Calculated properties

* In2AlAsSb2 in P3m1, (11-20) surface, 6.6 Å film: DFT-PBEsol ionization potential 4.90 eV
* ZB gallium arsenide, (110) surface, 10.1 Å thick layer: HSE06@PBE ionization potential 5.28 eV [measured: ionisation energy = 5.47 eV (single crystal, (110) face, cleaved surface, photoelectric yield spectra)]
* magnesium sulfide in P6_3mc, No. 186, (10-10) surface, 3.5 Å thick layer: HSE06@PBE ionization potential 5.45 eV
* aluminum tantalate in I4_1md, No. 109, (110) surface, 6.9 Å thick layer: DFT-PBEsol ionization potential 8.00 eV
* SrGaSiH in P3m1, No. 156, (11-20) surface, 4.2 Å thick layer: DFT (r2SCAN) ionization potential 3.92 eV
* MgLa2TiO6 in P21/c, (010) surface, 8.4 Å film: DFT-PBEsol ionization potential 5.89 eV
* α-cadmium sulfate, (100) surface, 13.2 Å thick layer: DFT-PBEsol ionization potential 7.61 eV
* Sn2S3Se in Pmn2_1, No. 31, two-dimensional crystal, 1L: revPBE+D3 (remark: doubtful) ionization potential 6.15 eV
* half-Heusler niobium iron antimonide, (110) surface, 4.2 Å thick layer: DFT-PBE (remark: doubtful) ionization potential 3.87 eV
* MgZnSe2 in R3m, No. 160, (11-20) surface, 8.3 Å thick layer: DFT-PBE ionization potential 5.98 eV
* bismuth telluride in R-3m, No. 166, two-dimensional crystal, 2-layer slab: DFT (LDA) ionization potential 5.22 eV [measured: Bi2Te3 (R-3m): ionisation energy = 5.3 eV (photoemission threshold)]
* hexagonal germanium dioxide, (0001) surface, 7.7 Å thick layer: DFT (r2SCAN) ionization potential 8.66 eV
* cuprous oxide in Pn-3m, No. 224, (111) surface, 9.8 Å thick layer: DFT-PBEsol ionization potential 4.86 eV [measured: ionisation energy = 5.78 eV ((111) face, 90 K, 6 eV laser photoemission)]
* antimony selenide, two-dimensional crystal: DFT-PBEsol ionization potential 5.64 eV
* alpha-SnSe in Pnma, sheet, 2 layers: HSE06@PBE ionization potential 4.64 eV [measured: SnSe (orthorhombic (GeS-type, Pnma)): ionisation energy = 4.92 eV ((100) face, XPS secondary cut-off)]
* KInTe2 in I4/mcm, No. 140, (101) surface, 5.7 Å thick layer: HSE06@PBE ionization potential 4.89 eV
* MgC2 in I4/mmm, (001) surface, 11.2 Å film: HSE06@PBE ionization potential 7.65 eV
* indium bismuthide in F-43m, No. 216, (110) surface, 11.9 Å thick layer: DFT-PBE ionization potential 4.05 eV
* WMoS4 in C2/m, No. 12, two-dimensional crystal, 1L: DFT (LDA) ionization potential 6.08 eV
* scheelite hafnium germanate, (001) surface, 10.6 Å thick layer: PBE0@PBE ionization potential 9.22 eV
* Mg2Zn4S3Te3 in Cm, No. 8, (010) surface, 18.5 Å thick layer: DFT-PBEsol ionization potential 5.27 eV
* wurtzite CuCl in P63mc, (11-20) surface, 7.6 Å film: HSE06+D3(BJ) ionization potential 6.30 eV
* WMoO6 in Pm, No. 6, two-dimensional crystal, 1L: r2SCAN+rVV10 (remark: doubtful) ionization potential 9.18 eV
* HZO in Cmmm, No. 65, (010) surface, 6.9 Å thick layer: WC ionization potential 7.32 eV
* monoclinic gallium oxide, (100) surface, 5.9 Å thick layer: PBE+D3(BJ) ionization potential 6.95 eV
* Li3N in P6/mmm, (10-10) surface, 12.5 Å film: PBE+D3 ionization potential 2.79 eV
* lanthanum yttrium oxide in C2/m, No. 12, (010) surface, 5.7 Å thick layer: DFT-PBE ionization potential 3.72 eV
* Mo4Se5S3 in Cm, No. 8, two-dimensional crystal, 1L: DFT (LDA) (remark: doubtful) ionization potential 5.86 eV
* B2 cesium bromide, (110) surface, 9.0 Å thick layer: r2SCAN+D3(BJ) ionization potential 5.43 eV [measured: CsBr (Pm-3m): ionisation energy = 7.29 eV (photoelectric threshold)]
* w-BN in P63mc, (10-10) surface, 11.1 Å film: HSE06@PBE ionization potential 7.28 eV
* Sn2AsBr in Pmn21, sheet, 2 layers: DFT (LDA) ionization potential 5.34 eV
* Al2PAs in R3m, No. 160, (11-20) surface, 7.9 Å thick layer: PBE+D3 ionization potential 5.51 eV